Calculated properties

compound & space group & case & functional & remark & result & expt. \\
\hline
triclinic PtLaO4 & P-1 & - & HSE06 & doubtful: the run may have ended in a false, metastable or unconverged electronic or spin state & calculated band gap 0.00 eV & - \\
rhombohedral Zn5S3SeTe & R3m & -1.5% biaxial strain in the (10-10) plane & r²SCAN & - & volume 21.5 Å³ per atom & - \\
rhombohedral ScN & R3m & - & r²SCAN & - & volume 14.4 Å³ per atom & ScN (Fm-3m): volume 10.94 Å³/atom (diffraction) \\
tetragonal GaPt2Sc & I4/mmm & - & rev-vdW-DF2 & - & volume 15.9 Å³ per atom & - \\
rhombohedral Zn3CdSe2Te2 & R3m & - & r²SCAN & - & volume 27.1 Å³ per atom & - \\
tetragonal AuIr2Y3 & P4/mmm & - & r²SCAN & - & formation energy -0.91 eV per atom & - \\
orthorhombic Ga3YN4 & Pmm2 & - & LDA & - & volume 12.6 Å³ per atom & - \\
monoclinic Lu2YF3Br6 & C2/m & -1% uniaxial strain along [001] & HSE06+D3(BJ) & without LO-TO splitting & highest zone-center phonon frequency 524 cm⁻¹ & - \\
L12 Pd3Ti & Pm-3m & -1.5% uniaxial strain along [111] & HSE06 & - & lowest optical phonon at the zone centre (negative if imaginary) 125.6 cm⁻¹ & - \\
cubic RhMnTiGe & F-43m & - & HSE06 & - & mean electron effective mass 3.57 electron masses & - \\
cubic InNiPdMg & F-43m & - & r²SCAN & - & formation energy -0.42 eV per atom & - \\
tetragonal Hf3C2N & I4/mmm & - & optB86b-vdW & - & formation energy -1.43 eV per atom & - \\
hexagonal HfSi2 & P6222 & - & RPA@r²SCAN & - & formation energy -0.40 eV per atom & - \\
AgHg2Cu3 & P-3m1 & - & HSE06 & - & volume 16.0 Å³ per atom & - \\
rhombohedral SnSrF6 & R-3 & - & HSE06 & - & volume 21.1 Å³ per atom & - \\
CaIn2O4 & Cmcm & - & r²SCAN & - & volume 12.6 Å³ per atom & - \\
tetragonal VW2HfC4 & I4/mmm & - & TM & doubtful: it includes the strain energy of another functional's geometry & formation energy -0.31 eV per atom & - \\
tetragonal CdAg2Se4 & I41/a & at 8 GPa & HSEsol & - & volume 19.9 Å³ per atom & - \\
monoclinic Zn2LiNaRb2O4 & Cm & - & AM05 & - & volume 15.4 Å³ per atom & - \\
tetragonal PbGeTe4 & I422 & - & GGA-PBEsol & doubtful: the cell and its end members may not have kept one structure & energy of mixing from PbTe2 and GeTe2 in the I4/mcm structure 33.96 meV/atom & - \\
AgRh4Ti5 & P4/mmm & - & GGA-PBEsol & - & lowest optical phonon at the zone centre (negative if imaginary) 46.32 cm⁻¹ & - \\
trigonal Ti2YN3 & P-3m1 & - & PET-OMat-S (machine-learned potential) & - & elastic constant C44 163.9 GPa; Poisson's ratio (Hill average) 0.227; longitudinal speed of sound in a polycrystal 8.529 km/s; transverse speed of sound in a polycrystal 5.071 km/s; elastic Debye temperature 751.0 K & - \\
orthorhombic MgCd2Se2Te & Immm & on the lattice of Pb2MgSe2Te & r²SCAN & - & lowest optical phonon at the zone centre (negative if imaginary) -97.21 cm⁻¹ & - \\
rhombohedral AlZn3Li2 & R-3m & - & r²SCAN & - & volume 15.8 Å³ per atom & - \\
cubic WLaF6 & Fm-3m & on the lattice of ScWF6 & r²SCAN & without LO-TO splitting & highest zone-center phonon frequency 826 cm⁻¹ & - \\
orthorhombic VTa2Ge6 & C222 & - & r²SCAN+rVV10 & - & formation energy -0.19 eV per atom & - \\
tetragonal Fe2CaSi2 & I4/mmm & -2% uniaxial strain along [100] & HSE06 & - & net magnetic moment 1.09 μB per atom & - \\
trigonal RhNaRb2Br6 & P-3m1 & - & r²SCAN & - & mean electronic relative permittivity 3.147; long-wavelength refractive index (mean over directions) 1.774 & - \\
tetragonal Zr2Sc8CdMg & I4/mmm & +1.6% biaxial strain in the (110) plane, other dimensions held & r²SCAN & - & lowest optical phonon at the zone centre (negative if imaginary) 69.39 cm⁻¹ & - \\
tetragonal CuSrCl4 & I4/mcm & - & HSE06 & not the ground state & calculated band gap 2.39 eV & - \\
TiPt2S3Se3 & Cm & -0.75% biaxial strain in the (001) plane & r²SCAN+D3(BJ) & without LO-TO splitting & highest zone-center phonon frequency 403 cm⁻¹ & - \\
tetragonal AlScLi2O4 & I-42m & - & G0W0+BSE & - & binding energy of the lowest direct exciton 1.277 eV; energy of the lowest bright exciton 5.910 eV; refractive index at 589 nm with excitons 1.895 & - \\